First-principles data

When Rb4Ge(P2Se6)2 (Pca21) is calculated with r²SCANh, the cell length a is 14.494 Å, the b-axis length is 7.499 Å and the c is 24.570 Å. In experiments on Rb4Ge(P2Se6)2 (Pca21), a = 14.188, b = 7.357, c = 24.291 Å (293 K, diffraction, on the paper's own axes).

When orthorhombic Ca2Ge is calculated with rev-vdW-DF2, the cell length a is 7.552 Å, the b-axis length is 4.819 Å and the c is 8.971 Å. Experiment gives it a = 7.734, b = 4.834, c = 9.069 Å (diffraction, on the paper's own axes).

When half-Heusler HfPdSn is calculated with DFT-PBEsol, the cell length a is 6.279 Å. As measured, it has a = 6.299 Å (diffraction).

When zircon (ZrSiO4) is calculated with DFT-r2SCAN, the cell length a is 6.615 Å and the c is 5.980 Å. Experiment gives ZrSiO4 (I41/amd) a = 6.6, c = 5.98 Å (zircon).